Calculated properties

Within DFT (PBE), CsPt2Zn intermetallic (Cmmm) is found to have a volume of 29.2 Å3/atom. Within r²SCAN+D3, SrLaBrF4 (R3m) is found to have a volume of 17.7 Å3/atom. SrTbAl4 intermetallic (Imm2) was studied in DFT (r2SCAN), where its volume equals 23.0 Å3/atom. MnVO5 (manganese vanadium oxide) (Cm) was studied in r²SCAN+U, where its volume equals 12.8 Å3/atom. ordered Sn0.5Ge0.5S (Pmc2_1) was studied in rev-vdW-DF2, where its volume equals 22.9 Å3/atom. SnGe2O6 (P42/mnm) was studied in r²SCAN+rVV10, where its volume equals 10.1 Å3/atom. PtGa (P63/mmc) was studied in DFT (r2SCAN), where its volume equals 16.9 Å3/atom. CaThSc2Si2 (calcium thorium scandium silicide) (P4/nmm) was studied in DFT (r2SCAN), where its volume equals 24.3 Å3/atom. Within DFT (r2SCAN), SrSn3S4 (strontium tin sulfide) (R3) is found to have a volume of 27.3 Å3/atom. In experiments on YAsO4 (I41/amd), the volume is 12.40 Å³/atom (diffraction). Within DFT (r2SCAN), scheelite-type YAsO4 is found to have a volume of 11.7 Å3/atom. Within DFT (r2SCAN), Zr2ReOs (Fm-3m) is found to have a volume of 17.6 Å3/atom. BaYPd2 intermetallic (Pmmn) was studied in DFT (r2SCAN), where its volume equals 27.0 Å3/atom. BaPdAu intermetallic (P6_3/mmc) was studied in r²SCAN+rVV10, where its volume equals 26.6 Å3/atom. NaBa2VO5 (sodium barium vanadium oxide) (P2_1/m) was studied in DFT (r2SCAN), where its volume equals 16.6 Å3/atom. Within DFT (r2SCAN), La2OsSiAs (P4/nmm) is found to have a volume of 25.6 Å3/atom. Hg3PCl3 (R-3m) was studied in r²SCAN+rVV10, where its volume equals 25.8 Å3/atom. Within r²SCAN+rVV10, GaThTe (gallium thorium telluride) (P4/nmm) is found to have a volume of 27.2 Å3/atom. KSr5TaO8 (I4mm) was studied in DFT (r2SCAN), where its volume equals 16.5 Å3/atom. Measurements on K2ZnSi2O6 (C2221) find a volume of 14.29 Å³/atom (293 K, diffraction). K2ZnSi2O6 (C222_1) was studied in DFT (r2SCAN), where its volume equals 14.2 Å3/atom. L21 Ni2ZnGe was studied in DFT (r2SCAN), where its volume equals 11.8 Å3/atom. Within r²SCAN+rVV10, Pt3AuBi8 intermetallic (R-3) is found to have a volume of 26.1 Å3/atom. Within DFT (r2SCAN), BaZrGe3O9 (P-6c2) is found to have a volume of 15.7 Å3/atom. Within r²SCAN+rVV10, TlInBr4Cl2 (C2/m) is found to have a volume of 30.1 Å3/atom. SrNbN2 (strontium niobium nitride) (R-3m) was studied in DFT (r2SCAN), where its volume equals 13.3 Å3/atom.